DFT results

We ran r2SCAN on the (11-1) SbO5P surface (C2/c) (terminated by half a plane of Sb, with O beneath, from the bulk band edges) and found that its electron affinity is 4.02 eV. We ran HSE06 on a randomly mixed alloy of VSbO5 (C2/c) and found that its calculated band gap with spin-orbit coupling is 2.79 eV. When Br incorporated on the Se sublattice in thallium platinum selenide TlPt2Se3 (P-3m1) is calculated with r2SCAN with HSE06 band edges (remark: further charges may be stable), the zero phonon line (hole capture at charge 0) is 0.59 eV, the relaxation energy (hole capture at charge 0) is 0.21 eV, the mean phonon energy (hole capture at charge 0) is 15 meV, the lower bound on the Huang Rhys factor (hole capture at charge 0) is 14.2, the classical barrier to nonradiative capture (hole capture at charge 0) is 0.18 eV and the emission peak if radiative (hole capture at charge 0) is 0.39 eV. When CaTe2O5 (P21/c) is calculated with r2SCAN, the volume is 17.1 Å³ per atom. In the lab, it shows a volume of 16.87 Å³/atom (293 K, diffraction). When Ag migration by the interstitial mechanism in Si3N4 (β-phase, charge 0, unpaired electrons: 1) is calculated with RPA+ on HSE06's orbitals (remark: The program warned of lost_moment; this method missed its lab check), the migration barrier (along [0 0 1]) is 0.06 eV. We ran HSE06 on N incorporated on the O sublattice neighboring B incorporated on the Mg sublattice in magnesium oxide MgO (Fm-3m) (remark: B_Mg–N_O(+4) has rearranged away from the named sites; B_Mg–N_O(+4) may not be converged) and found that its transition level above valence band (+4/0) is 1.35 eV and its transition level below conduction band (+4/0) is 5.19 eV. We ran r2SCAN+rVV10 on a self-trapped hole polaron in Cd4Te2SeS (I-42m) (remark: no self-trapped carrier was found) and found that its trapping energy is 0.00 eV. When V_O-mediated C_O diffusion in aluminum oxide Al2O3 (R-3c) (corundum, net charge 0) is calculated with HSE06, the migration barrier (in all three dimensions) is 2.88 eV and the top of the highest hop in which the guest moves is 2.88 eV. When an O-site vacancy in alpha-ZnP2O6 (Wyckoff site 8f, x = 0.15, y = 0.49, z = 0.46) is calculated with r2SCAN with HSE06 band edges (remark: further charges may be stable), the transition level above valence band (+2/0) is 3.04 eV, the transition level below conduction band (+2/0) is 4.04 eV, the transition level above valence band (0/-1) is 5.49 eV, the transition level below conduction band (0/-1) is 1.59 eV, the transition level above valence band (-1/-2) is 5.79 eV and the transition level below conduction band (-1/-2) is 1.29 eV. We ran HSE06 on the (01-12) surface plane of silver cobalt sulfide AgCoS2 (R-3m) (S-terminated, with AgCo beneath, from the bulk band edges) and found that its ionization energy is 5.84 eV. We ran r2SCAN on P in dilute solid solution in Cr3Sr2As2O2 (I4/mmm) (remark: it replaces As; with a chemical potential of -1.06 eV for the replaced atom) and found that its heat of solution from its element is -1.27 eV. When the (110) intermetallic LaFe4Al8 surface (I4/mmm) (terminated by half a plane of LaFe2, with 2 Al beneath) is calculated with r2SCAN, the surface energy is 1.88 J/m². We ran r2SCAN with HSE06 band edges on S on N's site in Zr3O3N2 (Cm) (site 2a at 0.09 0 0.18) (remark: further charges may be stable) and found that its unpaired electrons (charge +1) is 0.00 and its unpaired electrons (charge 0) is 1. When antisite Al on the Ti sublattice in magnesium aluminum titanium oxide MgAl2TiO6 (R3) is calculated with HSE06, the transition level above valence band (0/-1) is 0.79 eV and the transition level below conduction band (0/-1) is 4.45 eV. When an In-site vacancy in In2MoO10Te2 (P21/c) (lattice site 4e (0.18, 0.74, 0.13), growth environment where the defect forms most readily) is calculated with r2SCAN+rVV10 with HSE06 band edges, the formation energy with Fermi level in mid gap is 2.93 eV. We ran r2SCAN with HSE06 band edges on interstitial Li in 2H-SiC (P63mc) and found that its transition level above valence band (+1/0) is 3.12 eV and its transition level below conduction band (+1/0) is 0.05 eV. We ran r2SCAN+rVV10 on a randomly mixed alloy of CuAl(Te1−xSex)2 (x = 0.896) (I-42d) and found that its mixing energy is 8.3 meV/atom, its interaction parameter is 0.178 eV per shared site, its density is 4.90 g/cm³ and its volume above Vegard's law is 0.0 %. When the (10-11) Al7C3N3 surface (P63mc) (Al-terminated, with AlC beneath and, on the other side, C-terminated, with Al and N beneath) is calculated with r2SCAN, the mean surface energy is 1.87 J/m² and the mean tensile surface stress averaged over directions is 0.0 N/m. When an interstitial H atom neighboring an In-site vacancy in indium gallium zinc oxide InGaZnO4 (P2/m) (atomically ordered alloy) is calculated with HSE06, the binding energy (positive if they attract) (v_In(-2) + H_i(+1) → v_In–H_i(-1)) is 2.22 eV and the binding energy (positive if they attract) (v_In(-3) + H_i(+1) → v_In–H_i(-2)) is 2.42 eV. When the (100) surface plane of yttrium titanium germanide YTiGe (P4/nmm) (YTiGe-terminated, with YTiGe beneath) is calculated with r2SCAN, the surface energy is 1.63 J/m². We ran r2SCAN+rVV10 on C10H18O10Sr (P-1) and found that its exfoliation energy is 24.6 meV/Å², its exfoliation energy is 22 meV/atom, its exfoliation energy without relaxing the layer is 32.6 meV/Å² and its layer ionisation energy is 5.76 eV. When a Bi-site vacancy in Bi2NdO4Br (P4/mmm) is calculated with r2SCAN with HSE06 band edges (remark: 4f levels left out), the transition level above valence band (+1/0) is 0.94 eV and the transition level below conduction band (+1/0) is 1.20 eV. When antisite In on the As sublattice in zinc-blende InAs (F-43m) is calculated with r2SCAN+rVV10 with HSE06 band edges, the transition level above valence band (+2/+1) is 0.06 eV, the transition level below conduction band (+2/+1) is 0.37 eV, the transition level above valence band (+1/0) is 0.34 eV and the transition level below conduction band (+1/0) is 0.09 eV. When antisite W on the Mo sublattice in tungsten molybdenum sulfide WMoS4 (Amm2) (Δμ at the growth limit of lowest defect ΔHf) is calculated with r2SCAN+rVV10 with HSE06 band edges, the formation energy with Fermi level at valence band top (charge 0) is 0.04 eV.